At the r²SCAN level, triclinic HfNbN2 (P-1, #2) shows a calculated energy gap of 0.00 eV.
According to GGA-PBEsol, tetragonal VNbO4 (I-4m2, #119) (-0.5% biaxial strain in the (001) plane) has a calculated energy gap of 0.00 eV.
At the PBE0@PBE level, a 2D sheet of ordered In0.5Ga0.5Se shows a calculated energy gap of 2.91 eV.
According to GW (G0W0 from PBE), wurtzite Si0.5Ge0.5 (P6_3mc, #186) (-1.6% biaxial strain in the (0001) plane) has a calculated energy gap of 0.82 eV. When Si0.5Ge0.5 (alloy, amorphous) is measured, the optical gap is 1.45 eV (film, hydrogenated a-Si,Ge:H, about 50 at.% Ge, glow discharge, Tauc plot).
According to rVV10, CaCu5-type LaCo5 (+1% uniaxial strain along [1-100]) has a calculated energy gap of 0.00 eV.
According to HSE06@PBE, a sheet of HfZrO3Te (+2% uniaxial strain along a shortest lattice vector, other dimensions held) has a calculated energy gap of 1.15 eV.
According to HSE06+D3(BJ), rhombohedral CdHgSeTe (R3m, #160) (+2% biaxial strain in the (0001) plane) has a calculated energy gap of 0.31 eV.
According to GGA-PBEsol, orthorhombic titanium monosilicide (Cmmm, #65) (-0.8% uniaxial strain along [001]) has a calculated energy gap of 0.00 eV. In the lab, unstrained TiSi (Pnma) shows a band gap of 0 eV (metallic, no gap).
According to GFN1-xTB (tight binding), monoclinic GeC3Si6 (Cm, #8) (+1% biaxial strain in the (001) plane) has a calculated energy gap of 0.00 eV.
According to LDA, trigonal ScGe2SbSe5 (P3m1, #156) (-1.5% biaxial strain in the (0001) plane) has a calculated energy gap of 0.39 eV.
At the LDA level, hexagonal ordered AlTe0.5Se0.5 (P-6m2, #187) (+1.5% shear strain between [11-20] and [0001]) shows a calculated energy gap of 0.73 eV.
According to LAK, hexagonal Fe2PBi (P-6m2, #187) (at 7.5 GPa) has a calculated energy gap of 0.00 eV.
At the r2SCAN+D3(BJ) level, trigonal SnBiBr (P3m1, #156) (at 1 GPa) shows a calculated energy gap of 0.00 eV.
At the rev-vdW-DF2 level, orthorhombic BaSrHfTiO6 (Pmmm, #47) (+0.5% biaxial strain in the (001) plane) shows a calculated energy gap of 2.23 eV.
According to HSE06@PBE, tetragonal Mg2SnSiN4 (I-4, #82) (+2% biaxial strain in the (001) plane) has a calculated energy gap of 3.28 eV.
According to GGA-PBEsol, HfNbO4 (R-3m) (-3% biaxial strain in the (0001) plane, other dimensions held) has a calculated energy gap of 0.00 eV.
At the r2SCANh level, a 2D sheet of aluminum chloride shows a calculated energy gap of 7.00 eV.
At the PBE0@PBE level, hexagonal ordered W0.5Mo0.5Se2 (P-6m2, #187) (+1.6% biaxial strain in the (0001) plane) shows a calculated energy gap of 1.83 eV. When W0.5Mo0.5Se2 (monolayer, P63/mmc) is measured, the optical gap is 1.65 eV (monolayer, 12 K, photoluminescence).
According to LDA, TiMn2 Laves phase (on the lattice of HfMn2) has a calculated energy gap of 0.00 eV.
At the r²SCAN level, Sr2TiRuO6 (P4/mmm) (at 10 GPa) shows a calculated energy gap of 0.00 eV.
At the GW (G0W0 from PBE) level, hexagonal yttrium nitride (P6_3/mmc, #194) (started as NiAs type) shows a calculated energy gap of 0.91 eV. Measurements on YN (Fm-3m) find a band gap of 1.5 eV.
According to r2SCAN+rVV10, hexagonal AlB5N6 (P-6m2, #187) has a calculated energy gap of 3.72 eV.
According to LDA, orthorhombic FeNiB2 (Pmc2_1, #26) (+1.6% uniaxial strain along [010]) has a calculated energy gap of 0.00 eV.
At the GLLB-SC level, rhombohedral InAlO3 (R32, #155) (+2% biaxial strain in the (10-10) plane) shows a calculated energy gap of 4.59 eV.
At the HSE06@PBE level, monoclinic InGa2Al3As6 (Cm, #8) shows a calculated energy gap of 1.38 eV.
At the GGA-PBEsol level, InAlBi2 (R-3m) shows a calculated energy gap of 0.00 eV.
According to GGA-PBE, BiSeCl (Pnma) has a calculated energy gap of 1.64 eV.
According to HSE06@PBE, MgGeN2 (R-3m) (+2% biaxial strain in the (0001) plane) has a calculated energy gap of 3.33 eV. When MgGeN2 (Pna21) is measured, the band gap is 4.28 eV (film, optical transmittance).
According to AM05, NiP (P63/mmc) (on the lattice of NiAs) has a calculated energy gap of 0.00 eV.
According to GLLB-SC, TiGeO4 (Cmmm) has a calculated energy gap of 3.18 eV.
At the GGA-PBEsol level, rhombohedral Ni3CuAl4 (R-3m, #166) (-2% biaxial strain in the (0001) plane) shows a calculated energy gap of 0.00 eV.
At the LDA level, rhombohedral potassium yttrium tetrafluoride (R-3m, #166) (+3% shear strain between [0001] and [1-100]) shows a calculated energy gap of 7.23 eV.